formula  symmetry  case  measured  functional  remark  result
Fe3CoPt2Ni2  Pmmm  +0.75% uniaxial strain along [100]  -  PBEsol  -  mean atomic volume 12.0 Å^3/atom
tetragonal Ir4MnGe6  #121  with the lattice vectors of MnCo4Ge6  -  PBEsol  -  elastic stiffness c13 300.9 GPa; elastic stiffness c33 464.7 GPa; elastic stiffness c44 90.60 GPa; largest atomic spin magnetic moment 3.810 μB; Voigt-Reuss-Hill Poisson ratio ν_VRH 0.400; polycrystalline longitudinal elastic wave velocity v_l 5.970 km/s
rhombohedral HfAl2BaO6  #148  -  -  PBEsol  -  onset energy of strong light absorption (abs. coeff. 10/μm) 5.415 eV; R at 589 nm 9.783 %; real part of the complex refractive index at 589 nm 1.910; extinction coefficient k at 589 nm 0.000; real part of the complex refractive index at 193 nm 2.175; extinction coefficient k at 193 nm 0.743
Hf3ZrSb2As2  P-3m1  P-3m1 order with 20% unlike pairs  -  HSE06  -  calculated energy band gap 0.00 eV
Sc4Fe  I4/m  -  -  WC  -  density of states within about 0.2 eV of the Fermi energy 1.039 states/eV per atom
rhombohedral Al4PtCoRh2  #166  biaxial ε_∥ = +2%, (0001) plane  -  r2SCAN  doubtful  mean atomic volume 13.6 Å^3/atom
rhombohedral VBiCl6  #148  -1% [0001] uniaxial strain  -  PBEsol  -  density of states within about 0.2 eV of the Fermi energy 0.685 states/eV per atom; electron spin polarization in an energy window around E_F 100 %; largest atomic spin magnetic moment 1.805 μB; strain energy per atom 0.302 meV per atom; uniaxial normal stress (compression negative) -0.387 GPa
trigonal NiLaO6Br  #149  uud spin arrangement  -  revPBE0  -  largest atomic spin magnetic moment 1.688 μB
tetragonal Pd2VGe  #139  -  -  r2SCAN  not the ground state  total magnetic moment per atom 0.31 Bohr magnetons per atom
FePO4  I41/a  at 6 GPa  FePO4 (P3121) at ambient pressure: volume 13.66 Å³/atom (293 K, diffraction)  HISS  -  mean atomic volume 8.8 Å^3/atom
trigonal MoTiS2Se2  #156  -1.5% [11-20] uniaxial strain  -  GFN1-xTB (tight binding)  doubtful: it relaxed to a cell whose proportions differ from the given one's by over 8%  calculated energy band gap 0.09 eV
monoclinic C3H6CrN2O6  #11  under 0.5 GPa  -  r2SCAN+rVV10  doubtful: two programs disagree under rVV10  a 7.384 Å; shortest Cr nearest-neighbour distance 1.561 Å; largest Cr–ligand distance in the first coordination shell 1.561 Å
A15 Nb3Si  #223  +0.8% [001] uniaxial strain  -  r2SCAN  -  density of states within about 0.2 eV of the Fermi energy 1.265 states/eV per atom; strain energy per atom 0.375 meV per atom; uniaxial normal stress (compression negative) 1.348 GPa
trigonal Zn4CdMgO6  #143  biaxial ε_∥ = -3%, (0001) plane  -  PBEsol  -  mean atomic volume 12.1 Å^3/atom
tetragonal CuCo2Mo  #139  -  -  MACE-MPA-0 (machine-learned potential)  -  mean atomic volume 11.9 Å^3/atom
orthorhombic HfAg2Rb2Se4  #21  -  -  r2SCAN  -  mass density 5.360 g/cm^3; mean NN distance 2.801 Å; a 6.255 Å; b-axis length 14.01 Å; unit-cell edge length c 6.229 Å; average distance from the Se site to its 3 nearest neighbors 2.631 Å